Simulation summary

| Formula | Space group | System | Functional | Calculated Eg^dir [eV] | expt. |
|---|---|---|---|---|---|
| tungsten dinitride | Fd3̄m, #227 | (001) in-plane biaxial strain of +2.4% | DFT-PBEsol | 0.572 | - |
| Al₂PAsO₈ | Cmmm, #65 | strained +1.2% in shear between [001] and [100] | DD-r²SCANH | 5.734 | - |
| CdLa₂SiO₆ | R3̄, #148 | - | EV93 | 4.388 | - |
| MgZnTe₂ | Pmc2₁, #26 | (100) in-plane biaxial strain of +2.4% | r²SCANh | 2.472 | - |
| Rb₂NaAsBr₂Cl₄ | I4/mmm, #139 | in the Cs₂NaAsBr₂Cl₄ lattice | DD-r²SCANH | 5.114 | - |
| Bi2WO6 | Aea2 | at 2 GPa | DD-PBE0+SOC | 3.258 | - |
| BeScAlSe₄ | I4̄, #82 | - | DD-r²SCANH | 3.749 | - |
| B-vanadia | C2/c, #15 | strained +3% in shear between [001] and [010] | evGW0@PBEsol | 3.342 | unstrained V2O5 (Pmmn): smallest direct gap = 2.3 eV (powder, diffuse reflectance) |
| Rb₂PtS₂ | Immm, #71 | - | DFT-HSE06 | 3.040 | - |
| GeSiC₂ | P6̄m2, #187 | ε = +1.5% along [11̄00], all other strain components zero | HSE06+D3(BJ) | 2.370 | - |
| Pb₂GeSSe₂ | I4mm, #107 | - | B3LYP | 1.831 | - |
| Na2LiRhCl6 | R3 | - | DFT-PBEsol | 1.966 | - |